DFT results

Crystal; Space group; Case; Theory; Remark; Result
Ti4C3Bi; R-3m; -; r²SCAN; -; "ρ_calc 6.92 g/cm^3; energy above the convex hull of competing phases 67 meV atom⁻¹; cohesive energy 6.25 eV per atom; DOS(E_F) 0.48 per eV per atom"
Ca2Pd7ZnP3; I-4m2; -; r²SCAN; -; "ρ_calc 7.53 g/cm^3; energy above the convex hull of competing phases -12 meV atom⁻¹; cohesive energy 4.26 eV per atom; DOS(E_F) 0.32 per eV per atom"
Ba2CdSb2; Cmc2_1; (021) face; r²SCAN+rVV10; may be polar; specific surface energy 0.72 J/m²
Ca2SiS4; Pnma; -; an estimate of Ce³⁺'s light (PBEsol ΔSCF and a learned potential's force constants); -; "estimated Ce³⁺ Stokes shift 0.37 eV; estimated spectral width of each of the two luminescence bands of trivalent cerium at room temperature 239 meV"